DFT results

Within r2SCAN+U, Gd15MgTi15SiO48 (P1, #1) is found to have a volume of 11.7 Å³ per atom.
HfOI2 (Immm, #71) was studied in r²SCAN, where its volume equals 30.5 Å³ per atom.
Within r²SCAN, L21 Fe2MnSi is found to have a volume of 10.8 Å³ per atom. As measured, it has a volume of 10.92 Å³/atom (diffraction).
α-hafnium nitride bromide was studied in rev-vdW-DF2, where its volume equals 21.2 Å³ per atom. Measurements on HfNBr (Pmmn) find a volume of 21.12 Å³/atom (diffraction).
In3O2(OH)4F (P21/m, #11) was studied in HSE06+D3, where its volume equals 10.2 Å³ per atom.
Within r²SCAN, Li31MnPO7Cl16 (P4mm) is found to have a volume of 14.2 Å³ per atom.
Within HSE06+D3, Zn3RuI8 (P63mc) is found to have a volume of 29.4 Å³ per atom.
Within r²SCAN, VMn5RhIr5Pd (I4mm, #107) is found to have a volume of 13.7 Å³ per atom.
Within r²SCAN, titanium cobalt antimonide (Pnma, #62) is found to have a volume of 16.3 Å³ per atom.
Be12Hf13Te12 (Pmmn) was studied in r2SCAN+rVV10, where its volume equals 20.5 Å³ per atom.
K3HgInTeS3 (P21/c) was studied in r²SCAN, where its volume equals 31.3 Å³ per atom.
Sr2ScW2N6 (I4/mmm) was studied in r²SCAN, where its volume equals 13.6 Å³ per atom.
CsCdBi (P4/nmm, #129) was studied in r2SCAN+rVV10, where its volume equals 37.9 Å³ per atom.
Within r²SCAN, Lu6PdGe2Si8 (Pmm2, #25) is found to have a volume of 18.6 Å³ per atom.
Ti2InN (P-3m1) was studied in r²SCAN, where its volume equals 14.7 Å³ per atom.
Sc4O3N2 (Cmcm, #63) was studied in r²SCAN, where its volume equals 11.3 Å³ per atom.
barium disilicate (P3121, #152) was studied in r²SCAN, where its volume equals 14.4 Å³ per atom. Measurements on BaSi2O5 (Pnma) find a volume of 15.05 Å³/atom (diffraction).
CsPaN2 (R-3m, #166) was studied in r2SCAN+rVV10, where its volume equals 19.9 Å³ per atom.
Within r²SCAN, Hf12Al4C7 (P-3m1, #164) is found to have a volume of 15.3 Å³ per atom.
NiPtO2 (R-3m, #166) was studied in r²SCAN, where its volume equals 10.6 Å³ per atom.
Within r²SCAN, NiCuSn2 (P-3m1, #164) is found to have a volume of 17.7 Å³ per atom.
ZnAl8As6Se4 (C222, #21) was studied in r2SCAN+rVV10, where its volume equals 23.1 Å³ per atom.
Within HSEsol, KLaMgTeO6 (I-4, #82) is found to have a volume of 12.1 Å³ per atom.
Within r²SCAN, GdWO4Cl (C2/m, #12) is found to have a volume of 17.9 Å³ per atom.
ScZnPO (R-3m, #166) was studied in r²SCAN, where its volume equals 14.7 Å³ per atom.
KLi2Ti4Si8O24 (P-1, #2) was studied in r²SCAN, where its volume equals 12.0 Å³ per atom.
Within r²SCAN, VMo3C3 (Pm-3m, #221) is found to have a volume of 10.9 Å³ per atom.
Within HSE06, NaLiMgSiTe4 (Pc, #7) is found to have a volume of 32.9 Å³ per atom.
InSb2Se6 (P-31m, #162) was studied in r2SCAN+rVV10, where its volume equals 26.2 Å³ per atom.
RbKBa4SbAsO2 (Pmma) was studied in r2SCAN+rVV10, where its volume equals 29.9 Å³ per atom.
Cr2SbO6 (P42/mnm, #136) was studied in r²SCAN, where its volume equals 10.3 Å³ per atom.
Mn3N (P4/nmm, #129) was studied in r²SCAN, where its volume equals 11.7 Å³ per atom.